First-principles data

At the MACE-MPA-0 (machine-learned potential) level, Al₄RhRu₃ in P4/mmm, No. 123 (P4/mmm order with 33% unlike pairs) shows an energy difference ΔE with respect to the Im-3m ordered configuration of 5.563 meV/atom.
At the RPBE level, Ti4Ga3Al in Pmmm shows a theoretical band gap of 0.00 eV.
According to PBEsol, vanadium(II) selenide in Cmcm, No. 63 has a lattice constant a of 3.782 Å, a b lattice parameter of 5.965 Å, a c of 5.936 Å, a mass density of 6.444 g/cm³ and an average nearest-neighbour interatomic distance of 2.553 Å.
At the revPBE level, ScAl2N3 in P3m1 shows a V/N of 12.1 Å³ per atom.
According to PBEsol, cubic strontium tin oxide (-2% uniaxial strain along [111]) has an E(ε) − E(0) of 3.652 meV/atom and a uniaxial stress σ (positive in tension) of -4.386 GPa.
At the MACE-MPA-0 (machine-learned potential) level, SnBaS₂ in P2₁/c, No. 14 (+2% uniaxial strain along [010]) shows an E(ε) − E(0) of 1.185 meV/atom and a uniaxial stress σ (positive in tension) of 0.610 GPa.
According to PBE, Al₂Ni in Immm, No. 71 (+2.4% shear strain between [010] and [001]) has an average nearest-neighbour interatomic distance of 2.543 Å, a smallest first-neighbour distance of nickel of 2.559 Å and a first-shell Ni bond distance (max.) of 2.730 Å.
At the PBEsol level, VGaSe₄ in Cmmm, No. 65 shows a net spin moment of 0.03 μB per atom.
According to BLYP, LiCo2Sn in Fm-3m has a V/N of 13.7 Å³ per atom.
According to LDA, a sheet of Ga2Se2Te (on the lattice of Sb2Se2Te) has an average nearest-neighbour interatomic distance of 2.681 Å, a thickness between the outermost atoms of 5.769 Å and an average nearest-neighbor distance at the 6-coordinate Ga site of 2.754 Å.
According to PBE, AlScYN₃ in P3m1, No. 156 has a lowest ω_opt(Γ) (< 0 if imaginary) of 139.3 1/cm and a mean electronic dielectric constant ε_∞ of 9.280.
At the PET-OMat-S (machine-learned potential) level, EuGa2S2Se2 in Pm (+3% biaxial strain in the (001) plane) shows a V/N of 26.6 Å³ per atom.
According to PET-MAD-S 1.6+D3(BJ) (machine-learned potential), Ag2InGaSe4 in I-4 has a compression modulus of 53 GPa.
At the PBEsol level, ZnAg6Cl8 in Fm-3m shows an E_form of -0.56 eV atom⁻¹.
At the PBEsol level, indium(II) sulfide in Fm-3m, No. 225 shows a mass density of 5.614 g/cm³, an average nearest-neighbour interatomic distance of 2.790 Å, a lattice constant a of 5.581 Å and an average nearest-neighbor distance at the 6-coordinate S site of 2.790 Å. In the lab, InS (Pnnm) shows a density of 5.18 g/cm³.
According to PBE, GaPbLi₂ in P4/mmm, No. 123 has a lowest ω_opt(Γ) (< 0 if imaginary) of -46.26 1/cm.
According to PBE+U, Li3CuV2O6 in C2/m has an E_form of -2.18 eV atom⁻¹.
At the PBEsol level, Sc3InN4 in C2/m shows an E_form of -1.50 eV atom⁻¹.
According to PBEsol, rock-salt AgBr in Fm-3m (-0.5% biaxial strain in the (111) plane) has an E(ε) − E(0) of 0.127 meV/atom and a mean biaxial stress (tension positive) of -0.177 GPa.
At the PBEsol level, HfZr2VS8 in Amm2 shows a V/N of 22.5 Å³ per atom.
According to LDA, hexagonal boron nitride (+2.4% biaxial strain in the (0001) plane) (remark: doubtful) has a hole eff. mass (directional harmonic avg.) of 0.927 m_e.
According to SevenNet-l3i5+D3(BJ) (machine-learned potential), ordered GaP₀.₅As₀.₅ in P-4m2, No. 115 has an elastic constant C44 of 45.59 GPa, a ν_H of 0.292, an estimated Vickers hardness (empirical correlation) of 5.216 GPa, a polycrystalline P-wave velocity of 4.971 km/s, a S-wave velocity of the polycrystalline material of 2.692 km/s and a Debye temperature Θ_D from the average sound velocity of 322.3 K.
According to r2SCAN, In₉Co₂K in P6/mmm, No. 191 (+3% biaxial strain in the (10-10) plane) has a V/N of 24.4 Å³ per atom. Experiment gives unstrained In9Co2K (P6/mmm) a volume of 23.63 Å³/atom (293 K, diffraction).
According to HSE06@PBE, ordered Mg₀.₅Zn₀.₅O in R-3m, No. 166 (+2% biaxial strain in the (0001) plane) has a theoretical band gap of 3.98 eV. In experiments on Mg0.5Zn0.5O (alloy, P63mc), the band gap is 4.5 eV (film).